First-principles data

r2SCAN with spin-orbit coupling predicts that RaPbBr4 (R-3m, no. 166) has a spin splitting at the valence edge in r2SCAN of 0.000 meV, a Rashba coefficient of the valence edge in r2SCAN of 0.00 eV Å, a split-off energy of the conduction edge in r2SCAN of 1.42 eV, a spin splitting at the conduction edge in r2SCAN of 0.000 meV and a Rashba coefficient of the conduction edge in r2SCAN of 0.00 eV Å. r2SCAN+rVV10 gives Li3NdSb2 (P-3m1, no. 164) (remark: 4f moments left out) a magnetic moment of 0.0 μB/atom. r2SCAN+rVV10 gives BaCu2ZrSe4 (C2/m, no. 12) a volume of 23 Å³/atom. r2SCAN+U+rVV10 predicts that TiIBr2 (C2/m, no. 12) has a magnetic moment of 0.0 μB/atom. DFT-r2SCAN predicts that Zr2Tl (I4/mcm, no. 140) has a volume of 23 Å³/atom. DFT-r2SCAN predicts that CaFe3O5 (C2/m, no. 12) (remark: the magnetic order is undecided) has a largest atomic moment of 3.69 μB, a magnetisation of 0.00 T, a size of the spin polarisation at Fermi level of 0.0 % and a lead of parallel spins over the best other order of -172.7 meV per magnetic atom. In the lab, CaFe3O5 (Cmcm) shows an ordered moment of 3.792 μB (for Fe, 5 K, neutron powder diffraction). DFT-PBE predicts that PbZrF6 (Cmme, no. 67) has a density of 5.82 g/cm³, an energy above competing phases of -28 meV/atom and a cohesive energy of 5.25 eV/atom. In the lab, it shows a density of 5.9 g/cm³. DFT-r2SCAN predicts that KHSO4 (Pna2_1, no. 33) has an electronic permittivity by r2SCAN of 2.21. DFT-r2SCAN gives LiB4F13 (P1, no. 1) a calculated band gap of 9.8 eV. DFT-r2SCAN gives Pd5ZnSe (P4/mmm, no. 123) a formation energy of -0.3 eV/atom. DFT-r2SCAN gives UTaN2 (P6_3/mmc, no. 194) (remark: the magnetic order is undecided) a magnetic moment of 0.4 μB/atom. r2SCAN, Reuss's bound at 300 K gives La3Au4Si4 (Immm, no. 71) a Reuss bulk modulus at 300 K by r2SCAN of 97.6 GPa. r2SCAN+rVV10 predicts that Na2AgSb (P63/mmc) has a volume of 25 Å³/atom. In the lab, Na2AgSb (Cmcm) shows a volume of 26.50 Å³/atom (diffraction). DFT-r2SCAN predicts that Ti3SnH (Pm-3m, no. 221) (element: H) has a mean binding energy of the H of 1.00 eV per atom, a swelling with the H, against the emptied crystal of -1.8 %, an energy above rivals with all the H removed of 41 meV per atom, a size of the swelling with its H of 1.8 % and a mean binding energy of H of 1.00 eV. DFT-HSE06 predicts that Cu3(NH3)4Br4 (I4/m) has a formation energy of -0.5 eV/atom. r2SCAN+U predicts that BaMnSbF (P4/nmm) has a density of 5.49 g/cm³. DFT-r2SCAN predicts that Li2CrH7 (Imm2) has a volume of 7 Å³/atom. DFT-HSE06 predicts that LuAgF4 (P3) has a calculated band gap of 4.5 eV. DFT-PBE predicts that MgIn (P4/mmm) has a shear modulus of 13 GPa and a Young's modulus of 35 GPa. DFT-r2SCAN predicts that YCoGa2 (Cmmm, no. 65) has a density of 6.73 g/cm³, an energy above competing phases of 51 meV/atom, a cohesive energy of 4.16 eV/atom and a states at Fermi level of 0.70 per eV per atom. DFT-r2SCAN gives CsMgSb (P4/nmm, no. 129) a shear modulus of 12 GPa and a Young's modulus of 31 GPa. rev-vdW-DF2 predicts that Cs4IBr3 (Pm-3m) has a density of 3.73 g/cm³ and an energy above competing phases of 36 meV/atom. DFT-r2SCAN predicts that NaBaBO3 (C2/m, no. 12) has a density of 4.50 g/cm³ and a cohesive energy of 5.71 eV/atom. DFT-PBE gives Pr2RhGe2 (C2/m) a formation energy of -0.8 eV/atom. r2SCAN+D4 gives C3H4N2I (P-1, no. 2) a formation energy of 0.0 eV/atom. DFT-r2SCAN predicts that RuSi2P4 (P1, no. 1) has a volume of 16 Å³/atom. r2SCAN+U predicts that PbMnO4 (I4_1md, no. 109) has a largest atomic moment of 2.62 μB, a magnetisation of 0.00 T and a lead of parallel spins over the best other order of -1 meV per magnetic atom. DFT-PBE gives Ga2P3O9F3 (P1, no. 1) a volume of 18 Å³/atom. optB86b-vdW predicts that TmO(OH) (P21/m) (remark: 4f moments left out) has a magnetic moment of 0.0 μB/atom. DFT-HSE06 gives LiYSiO4 (Cmcm, no. 63) a calculated least direct gap of 5.86 eV. DFT-r2SCAN predicts that CrSiP2N6 (C2/c, no. 15) has a formation energy of -0.6 eV/atom. r2SCAN+rVV10 predicts that Cs3ZnCl5 (P222_1, no. 17) has a volume of 31 Å³/atom. In the lab, Cs3ZnCl5 (I4/mcm) shows a volume of 34.39 Å³/atom (292 K, diffraction).